DFT (r2SCAN) gives δ′-niobium nitride a shear modulus of 212 GPa and a Young's modulus of 525 GPa. In experiments on NbN (hexagonal epsilon-NbN, P63/mmc), the shear modulus is 200.5 GPa (ceramic, 300 K, ultrasonic interferometry). In experiments on NbN (hexagonal), the Young's modulus is 480 GPa.